First-principles data

The (110) surface of ScInN2 (P4/mmm) (11.4 Å film) was studied in r2SCAN (remark: doubtful: it includes the strain energy of another functional's geometry), where its surface energy per unit area equals 1.1 J m⁻².
Within PBE, MgCdZnTe3 (Imm2) is found to have an average electron effective mass of 0.11 mₑ.
A (100)-cut slab of TiSi (around 10 Å in thickness) was studied in PBE, where its work function Φ equals 3.0 eV.
A Va_{O}⁰ center (site 5 of 6) in triclinic AlGaO₃ (P1) (30-atom supercell, referenced to the pure elements) was studied in PBEsol, where its formation energy E_f equals 4.9 eV.
Within PBE, orthorhombic Ti₂N₂O (Cmc2₁) (remark: without LO-TO splitting) is found to have an ω_max(Γ) of 848 cm-1.
The (112̄0) surface plane of hexagonal TaSiC₂ (P6₃mc) (film 6.4 angstroms in thickness) was studied in SevenNet-l3i5 (machine-learned potential), where its surface energy per unit area equals 1.8 J m⁻².
A Sn_{Ga} center (site 1 of 2) in ζ′-GaAg₂ (1 in every 9 substituted) was studied in LDA, where its substitution energy E_sub equals 0.5 eV.
Within PBEsol, a Va_{N}⁰ center in rhombohedral Al₂NP (R3m) (simulation box of 28 atoms) (remark: doubtful: the moment doesn't fit the electron count, so bands are partly filled on this k-mesh) is found to have a net spin magnetisation per cell of 0.778 μB and a largest atomic spin magnetic moment of 0.031 μB.
Within PBEsol, the (112̄0) surface plane of hexagonal MoTiCS (P6̄m2) (film 8.0 angstroms in thickness) is found to have a work function Φ of 4.6 eV.
Within PBE, the (100) surface plane of byströmite (MgSb₂O₆) (film 7.1 angstroms in thickness) is found to have a CBM depth below vacuum of 6.5 eV.
Within r2SCAN, a Va_{Ge}⁰ center (site 2 of 2) in G-phase Ni₁₆Ti₆Ge₇ (29-atom supercell, referenced to the pure elements) is found to have a formation energy E_f of 2.4 eV.
Within PBEsol, a Bi_{Ge} center (site 5 of 6) in trigonal ordered Si₀.₅Ge₀.₅ (P3m1) (1 in every 18 substituted) is found to have a substitution energy E_sub of 1.4 eV.
A Va_{Sr}⁰ center (site 2 of 2) in orthorhombic ordered Sr₂Mg₀.₅Zn₀.₅N₂ (Cmmm) (simulation box of 30 atoms) was studied in LDA (remark: doubtful: the moment doesn't fit the electron count, so bands are partly filled on this k-mesh), where its net spin magnetisation per cell equals 1.117 μB and its largest atomic spin magnetic moment equals 0.248 μB.
Within rev-vdW-DF2, a two-dimensional (2D) nanosheet of orthorhombic SnO (Pmn2₁) (2-layer slab) is found to have a calculated VBM–CBM gap of 2.1 eV. As measured, SnO (P4/nmm) has an optical gap of 4.2 eV (nanostructure, 1 layer, electron energy-loss onset).
rhombohedral CdIr₄ (R3̄m) was studied in LDA, where its density of states within about 0.2 eV of the Fermi energy equals 0.916 states/eV per atom.
Within PBEsol, monoclinic YScSi₂O₇ (C2) is found to have a hole effective mass (harmonic mean over directions) of 2.348 mₑ.